Calculated properties

* In3GaSe3S (Cm), +0.5% uniaxial strain parallel to [001]: DFT (LDA) atomic volume 26.3 Å^3/atom
* corundum vanadium trioxide (R-3c): DFT-PBEsol electronic density of states near the Fermi level (within about 0.2 eV) 0.305 states/eV per atom, near-EF spin polarization 22.88 %, largest single-site spin moment (m_max) 0.863 μB; vs expt.: ordered moment 1.2 μB (for V)
* Sr2Zn2GeSn (P-6m2): DFT-r2SCAN lowest zone-center optical phonon frequency (negative if imaginary) 65.91 cm-1
* YSc2InN (P4/mmm): DFT (LDA) lowest zone-center optical phonon frequency (negative if imaginary) 113.0 cm-1
* InGa2AlO6 (R-3): DFT-HSE06 (remark: without LO-TO splitting) highest-frequency Γ mode without LO–TO splitting 705 cm-1
* PtAu3 (P4/mmm), using the NiAu3 cell parameters: optB86b-vdW+SOC electronic density of states near the Fermi level (within about 0.2 eV) 0.377 states/eV per atom
* WRuSi2 (P-6m2): PET-OMAD-S (machine-learned potential) lowest zone-center optical phonon frequency (negative if imaginary) 167.3 cm-1
* In3AlSb2As2 (R3m), ε_biax = +2.4% in the (0001) plane: DFT-HSE06 calculated VBM–CBM gap 0.00 eV
* Sc2RhNi (P4/mmm): optB86b-vdW calculated VBM–CBM gap 0.00 eV
* La3YIn2Se3S3 (Cm): BEEF-vdW atomic volume 28.4 Å^3/atom
* Mg2HfO4 (Pbam): vdW-DF-cx (remark: doubtful: it includes the strain energy of another functional's geometry) E_f -3.18 eV/atom
* InAuNiSn (P3m1), ε_biax = -0.75% in the (11-20) plane: PET-OMat-S (machine-learned potential) ΔE vs. the undeformed cell 0.813 meV atom⁻¹, average in-plane stress (tensile positive) -0.906 GPa
* NbSn3S8 (P-3m1), at 2 GPa: DFT (LDA) electronic density of states near the Fermi level (within about 0.4 eV) 0.315 states/eV per atom
* IrRhZnAl (F-43m): DFT (LDA) atomic volume 13.0 Å^3/atom
* MgZn4SSe4 (R3m), at 3 GPa: DFT-HSE06 calculated VBM–CBM gap 2.76 eV
* Cd6Te5Se (Cm): DFT-HSE06 atomic volume 34.2 Å^3/atom
* Nb2Co2GaSb (I-42d): PET-OMat-S (machine-learned potential) atomic volume 16.7 Å^3/atom
* Sn2GeSi9 (P3m1), +1.2% uniaxial strain parallel to [0001]: LAK atomic volume 23.3 Å^3/atom
* BaPdAs (P-6m2): DFT-PBEsol (remark: doubtful: two programs disagree under PBEsol) intrinsic resistivity at 300 K 36.3 μΩ·cm
* FeNi2Se4 (C2/m): r2SCAN+SOC (remark: doubtful) net magnetic moment μ 0.24 μB/atom
* PbCdSn2Sb4 (I-4), ε_biax = +1.6% in the (001) plane: DFT (LDA) lowest zone-center optical phonon frequency (negative if imaginary) 22.95 cm-1
* W2S3Te (Pm): HSE06+D3(BJ) calculated VBM–CBM gap 1.20 eV
* CaLi2 (Fd-3m): AM05 atomic volume 27.4 Å^3/atom; vs expt.: volume 28.94 Å³/atom (diffraction)
* Si3Se4 (Pbam), -0.8% uniaxial strain along [010]: DFT-HSE06 calculated VBM–CBM gap 0.00 eV
* IrIn6 (P4/mmm): HISS lowest zone-center optical phonon frequency (negative if imaginary) 27.72 cm-1
* Co2FeGa (P4/mmm): TM electronic density of states near the Fermi level (within about 0.2 eV) 0.349 states/eV per atom, average band velocity magnitude at EF 4.323 10⁵ m/s, near-EF spin polarization 36.65 %, largest single-site spin moment (m_max) 2.766 μB
* Ti2ZrAl6 (P6/mmm): MS0 atomic volume 16.8 Å^3/atom
* Ca6HfO8 (Fm-3m): MACE-MPA-0 (machine-learned potential) lowest zone-center optical phonon frequency (negative if imaginary) 120.3 cm-1
* PdSnF6 (R-3), ε_biax = +0.75% in the (0001) plane: DFT-PBEsol lowest zone-center optical phonon frequency (negative if imaginary) 50.52 cm-1
* Cu2Ge4SbAs5 (Cm): DFT-PBEsol electronic density of states near the Fermi level (within about 0.4 eV) 0.191 states/eV per atom, arithmetic mean of the Voigt and Reuss shear moduli 31.30 GPa, polycrystalline Young's modulus (Hill) 81.42 GPa, highest Gamma-point phonon wavenumber of the calculated cell 261.4 cm-1, enthalpy of mixing ΔH_mix from the Imm2 end members CuGe2As3 and CuGe2Sb3 15.96 meV atom⁻¹, Poisson's ratio from the Hill-averaged bulk and shear moduli 0.301
* BeHgCdSe3 (Imm2): SevenNet-0 (machine-learned potential) lowest zone-center optical phonon frequency (negative if imaginary) 28.03 cm-1
* Pb3SnO6 (R-3): MACE-MPA-0 (machine-learned potential) arithmetic mean of the Voigt and Reuss shear moduli 48.90 GPa, polycrystalline Young's modulus (Hill) 124.9 GPa, elastic stiffness c11 180.1 GPa, elastic stiffness c12 83.42 GPa, elastic stiffness c13 46.28 GPa, elastic stiffness c33 143.0 GPa